Computed values

orthoferrite FeYbO$_{3}$ by HSE06+D3 → a-axis lattice constant 5.524 angstrom, b-axis length 7.516 angstrom, c-axis lattice parameter 5.191 angstrom [experiment: a = 5.557, b = 7.57, c = 5.233 Å (diffraction, on the paper's own axes)]